NaSrMnF6 in C2/c, monoclinic; r²SCAN; magnetization M 0.4 μB/atom
α-BeO, +1% biaxial (0001) strain at constant perpendicular cell length; r²SCAN; calculated minimum direct band gap 8.095 eV; vs lab value: unstrained BeO (wurtzite, P63mc): band gap = 10.6 eV
TiS2 in P-3m1, trigonal; LDA; V/N 17 Å^3/atom; vs lab value: volume = 18.96 Å³/atom (diffraction)
ordered W0.5Mo0.5Se2 in P-6m2, hexagonal; PBE+D3(BJ); V/N 20 Å^3/atom
Na2NiCl4 in I4_1/amd, tetragonal, ε_biax = +1.5% in the (001) plane; PBEsol; max. atomic spin moment ms 1.431 Bohr magnetons; E(ε) − E(0) 1.339 meV/atom; average in-plane stress (σxx + σyy)/2 (tensile > 0) 0.581 GPa
ordered W0.125Mo0.875N in P-6m2, hexagonal, ε_[0001] = -0.5%, uniaxial; PBEsol; D(E) averaged from about 0.4 eV below to about 0.4 eV above EF 0.392 states/eV per atom; E(ε) − E(0) 0.572 meV/atom; uniaxial tensile stress (negative in compression) -3.605 GPa
Sr6CN2Te in P4/mmm, tetragonal; MACE-MPA-0 (machine-learned potential); V/N 27 Å^3/atom
TiNbCN in P4/mmm, tetragonal; PBEsol; D(E) averaged from about 0.2 eV below to about 0.2 eV above EF 0.375 states/eV per atom; Fermi-surface average of vF 7.265 10⁵ m/s; polycrystalline shear modulus in the Voigt-Reuss-Hill approximation 204.0 GPa; Young's modulus (Voigt–Reuss–Hill average) 501.1 GPa; elastic stiffness c11 567.5 GPa; elastic stiffness c12 229.6 GPa; vs lab value: TiNbCN (alloy, Fm-3m): Young's modulus = 460 GPa (sound velocity)
TiNb2Si6 in C222, orthorhombic; SCAN (remark: doubtful: it includes the strain energy of another functional's geometry); formation energy per atom -0.5 eV atom⁻¹
AgLiNb2O6 in R3, rhombohedral, cell parameters taken from NaLiNb2O6; PBE (remark: doubtful); orientationally averaged effective hole mass (harmonic average) 1.934 mₑ
B1 RbCl; PBE; V/N 38 Å^3/atom; vs lab value: volume = 35.63 Å³/atom (diffraction)
Hf3Zr3SiC2N3 in Cm, monoclinic, ε_biax = +1.6% in the (001) plane; PBEsol; V/N 13 Å^3/atom